Formula & Symmetry & Case & Functional & Remark & Result & measured \\
\hline
mercury hafnium sulfide (HgHfS$_{2}$) & R$\bar{3}$m & - & r2SCAN+D4 & - & density 7.35 g/cm³ & - \\
Sc7C2Cl10 & C2/m & - & r2SCAN & - & magnetic moment 0.00 μB/atom & - \\
MgSb2 & I4122 & - & derived from AMSET without the carriers' screening of phonons (r2SCAN's bands fitted to HSE06's, with spin-orbit coupling), and from the phonons' Boltzmann equation (r2SCAN) & - & peak figure of merit with electrons at 600 K for the lattice scaled from 300 K 1.017 & - \\
samarium gold antimonide (SmAuSb$_{2}$) & P4/nmm & - & r2SCAN & - & density 9.84 g/cm³; energy above competing phases 50 meV/atom; states at Fermi level 0.30 per eV per atom & - \\
bismuth nickel oxide (BiNiO$_{3}$) & P2$_{1}$/c & - & r2SCAN+rVV10 & - & transmittance of daylight through a film 10 nm thick 55 %; plasmonic quality −ε1/ε2 at 633 nm 0.00; reflectance at 633 nm 31 %; contrast of the reflectance between polarisations at 633 nm 4 points; mean ε2 of the transitions between bands from 800 to 2500 nm 18.2; mean absorption of a small sphere in water from 700 to 1350 nm 8.5 μm² per μm³ & - \\
magnesium indium oxide (MgIn$_{2}$O$_{4}$) & Imma & - & HSE06 & - & calculated least direct gap 2.97 eV; calculated band gap with spin-orbit coupling 2.97 eV & - \\
intermetallic Tc$_{4}$Al$_{3}$ & I4/mmm & - & r2SCAN & - & volume 13.9 Å³/atom & - \\
B2 NiAl & Pm$\bar{3}$m & (2 2 1) face, spin polarisation off & r2SCAN & - & work function 4.61 eV & NiAl (Pm-3m): work function = 4.8 eV (single crystal, (110) face) \\
cadmium zinc sulfide (Cd$_{3}$ZnS$_{4}$) & P$\bar{4}$3m & - & HSE06 & - & calculated least direct gap 2.37 eV & - \\
calcium yttrium selenide (CaY$_{3}$Se$_{4}$) & I4/mmm & - & r2SCAN+rVV10 & - & shear modulus 43 GPa; Young's modulus 109 GPa & - \\
copper magnesium aluminum selenide (CuMg$_{2}$AlSe$_{4}$) & I$\bar{4}$2m & - & strained cells' stresses (r2SCAN+rVV10) & - & longitudinal modulus, as AMSET was given it 90 GPa & - \\
BiGeTe$_{3}$ & R$\bar{3}$ & - & r2SCAN+D4 & - & volume 34.4 Å³/atom & - \\
Pb$_{2}$Bi$_{2}$O$_{2}$S$_{3}$ & C2/m & - & HSE06 & - & calculated band gap 1.56 eV & - \\
TiO$_{2}$-II & - & - & PBEsol, with the gap widened to HSE06's & - & electronic permittivity with the gap widened to HSE06's 6.0; static permittivity with the gap widened to HSE06's 68.2 & - \\
A-type Nd$_{2}$O$_{3}$ & - & (0001) face & r2SCAN+rVV10 & - & surface energy 1.14 J/m2 & - \\
Au2Se3 & Fdd2 & - & r2SCAN+rVV10 & - & density 7.44 g/cm³; energy above competing phases 204 meV/atom; cohesive energy 3.01 eV/atom & Au2Se3 (amorphous): density = 4.65 g/cm³ \\
Al$_{4}$As$_{2}$O$_{9}$ & Pbam & - & r2SCAN & - & formation energy -2.64 eV/atom & - \\
MgSiAsP & I212121 & - & r2SCAN+rVV10 & without LO-TO splitting & highest zone-center phonon 469 cm-1 & - \\
NaAl$_{6}$Sb$_{7}$Te$_{8}$Cl$_{24}$ & P1 & - & r2SCAN+rVV10 & - & volume 29.9 Å³/atom & - \\
strontium samarium iron oxide (SrSmFeO$_{4}$) & I4mm & - & HSE06 & 4f moments left out & magnetic moment 0.00 μB/atom & - \\
Ba2HfTiO6 & P4mm & (110) surface & r2SCAN & - & surface energy 1.18 J/m2 & - \\
Na3VO4 & Pmn21 & - & r2SCAN & - & formation energy -2.34 eV/atom & Na3VO4 (phase not stated): formation enthalpy = -1768 kJ/mol (298 K) \\
Ca2TbRuO6 & P21/c & - & r2SCAN with the gap of HSE06, with independent particles & - & film's extinction coefficient k at 365 nm 0.41; film's refractive index n at 365 nm 2.46 & - \\
MnSi2O6 & P42/mnm & - & r2SCAN+U & - & largest atomic moment 2.56 μB; magnetisation 0.00 T; lead of parallel spins over the best other order -1 meV per magnetic atom & - \\
zirconium tungsten nitride (Zr$_{3}$WN$_{6}$) & Iba2 & - & HSE06 & - & calculated band gap 2.42 eV & - \\
orthorhombic Ru$_{2}$Ge$_{3}$ & - & (0 2 1) face & r2SCAN & - & work function 4.59 eV & - \\
iridium tantalum oxide (IrTaO$_{4}$) & I4$_{1}$md & - & HSE06 & - & calculated band gap 2.51 eV & - \\
SrMo$_{2}$O$_{4}$(AsO$_{4}$)$_{2}$ & P2$_{1}$/c & - & G0W0 from r2SCAN & - & calculated excess of the least direct gap over the band gap by G0W0, before the exciton 0.07 eV & - \\
Ba3Ga2Ge2 & Immm & - & r2SCAN with the coupling to phonons & - & Sommerfeld coefficient γ in r2SCAN, with any correction for spin-orbit coupling 7.58 mJ/(mol K²) & - \\
MgHgSeS & P3m1 & - & HSE06 & - & calculated least direct gap 1.51 eV & - \\
Zn$_{3}$PBr$_{3}$ & Pm & - & HSEsol & - & electronic permittivity 4.42; lowest optical vibration at Γ 44 cm⁻¹; highest vibration at Γ, with the longitudinal shift 422 cm⁻¹ & - \\
As$_{2}$S$_{2}$O$_{9}$ & P2$_{1}$/c & - & r2SCAN & - & density 3.10 g/cm³; energy above competing phases -1 meV/atom; cohesive energy 4.13 eV/atom & - \\